Simulation summary

In experiments on CO2 (Pa-3), the volume is 14.82 Å³/atom (150 K, diffraction).
Task: estimate the rev-vdW-DF2 result for CO2 (space group Fm-3m).
Answer: cell volume per atom 7.5 Å³ per atom

Task: estimate the TASK result for CaSrSCl$_2$ (space group P2/m, No. 10).
Answer: electron effective mass 0.77 mₑ

Task: estimate the HSE06 hybrid DFT result for GaBPAs (space group R3m, No. 160) ((0001) biaxial strain, ε = +2.4%).
Answer: lowest zone-centre optic mode frequency (negative when imaginary) 106.3 1/cm

Q: What does TM give for AlFe$_2$Hf (space group Pm$\bar{3}$m, No. 221)?
A: The magnetic moment is 0.03 Bohr magnetons per atom.

Task: estimate the optB88-vdW+U result for Al$_2$AuCuTe$_4$ (space group I$\bar{4}$, No. 82) (P = 2 GPa).
Answer: calculated smallest direct gap 1.132 eV

Task: estimate the rVV10 result for SiCl$_2$F$_3$At (space group Cmce, No. 64) (P = 0.5 GPa).
Answer: electron effective mass 1.05 mₑ

Task: estimate the GGA-PBEsol result for Sn$_3$Pd (space group Cmce, No. 64) ((100) biaxial strain, ε = +2%) (remark: doubtful).
Answer: E(ε) − E(0) 8.180 meV atom⁻¹

In experiments on InP (F-43m), the formation enthalpy is -75 kJ/mol (298 K, thermochemical tables).
Q: What does r2SCAN meta-GGA give for B2 InP?
A: The ΔE$_f$ is 0.39 eV per atom.

Q: What does BEEF-vdW give for AuSnBi (space group R-3m)?
A: The calculated band gap E$_g$ is 0.00 eV.

Task: estimate the GGA-PBEsol result for Lu$_6$TeO$_{12}$ (space group R$\bar{3}$, No. 148) (constrained to the Sc$_6$TeO$_{12}$ lattice).
Answer: calculated band gap E$_g$ 2.65 eV

Task: estimate the MACE-MPA-0 (machine-learned potential) result for Cd$_3$BeS$_2$Te$_2$ (space group R3m, No. 160) (remark: without LO-TO splitting).
Answer: highest phonon wavenumber at q = 0 (without LO–TO splitting) 476 1/cm

Q: What does GGA-PBEsol give for Pd$_2$F$_5$ (space group C2/c, No. 15)?
A: The lattice parameter a is 12.92 angstrom, the lattice constant b is 4.990 angstrom, the c is 5.912 angstrom, the mass density is 5.500 g/cc, the average nearest-neighbor distance ⟨d$_{NN}$⟩ is 2.030 angstrom and the conventional-cell β is 102.7 degrees.